Computed values

According to r2SCAN, Co₅Pd₃Si₈ (Cm) (uniaxial strain ∥ [100]: +3%) has a theoretical energy band gap of 0.00 eV.

According to PBE, SrInAlO4 (R3m) (on the lattice of CaInAlO4) has a theoretical energy band gap of 2.10 eV.

According to PBE, Ag₂NbO₆Ta (R-3) has an atomic volume of 12.4 Å^3/atom.

At the PW91 level, O₄SiSn (C2/m) (remark: doubtful: it includes the strain energy of another functional's geometry) shows an E_form of -2.09 eV per atom.

According to rSCAN, a 2D sheet of SSe₃SnZr (uniaxial Δa/a0 = +2.4%, with a the shortest lattice vector) has a theoretical energy band gap of 0.00 eV.

According to PBEsol, C₂SiSn (P3m1) (ε_biax = -0.75% in the (0001) plane) has an elastic strain energy of 1.866 meV atom⁻¹ and an average in-plane stress (σxx + σyy)/2 (tensile > 0) of -3.110 GPa.

According to PET-MAD-S 1.6+D3(BJ) (machine-learned potential), BiSbSeTe2 (Cm) (-1.6% uniaxial strain along [100]) has an elastic strain energy of 0.646 meV atom⁻¹ and a uniaxial stress σ (positive in tension) of -0.400 GPa.

According to PBEsol, beta-Ge3N4 (P63/m) has a me* of 0.23 m_e.

According to TPSS, Ru5Si3 (Pbam) has a theoretical energy band gap of 0.00 eV.

At the r2SCAN level, CdO₆Zn₅ (P3m1) shows an E_form of -1.53 eV per atom.

According to PBEsol, Al8NAs4Sb3 (P3m1) has a DOS near EF (about ±0.4 eV) of 0.087 states/eV per atom.

At the MEAM (force field) level, B2 CoFe (ε_biax = -1.2% in the (001) plane) shows an elastic strain energy of 1.476 meV atom⁻¹ and an average in-plane stress (σxx + σyy)/2 (tensile > 0) of -1.622 GPa.

At the PBE level, Mg₅O₆Zn (P2/m) ([001]–[100] shear strain: +2.25%) (remark: without LO-TO splitting) shows a highest phonon wavenumber at q = 0 (without LO–TO splitting) of 615 cm⁻¹.

At the BLYP level, SrSnBi2 (I4/mmm) (remark: doubtful: it relaxed to a cell whose proportions differ from the given one's by over 8%) shows an atomic volume of 37.6 Å^3/atom.

At the r²SCAN+D3(BJ) level, arsenic(III) iodide (R-3) (uniaxial strain ∥ [1-100]: -1%) shows an atomic volume of 38.3 Å^3/atom. Experimentally, unstrained AsI3 (R-3) has a volume of 40.19 Å³/atom (diffraction).

According to PBEsol, Al₄CdO₇ (C2/c) (uniaxial strain ∥ [100]: -1.2%) has an elastic strain energy of 0.735 meV atom⁻¹ and a uniaxial stress σ (positive in tension) of -1.462 GPa.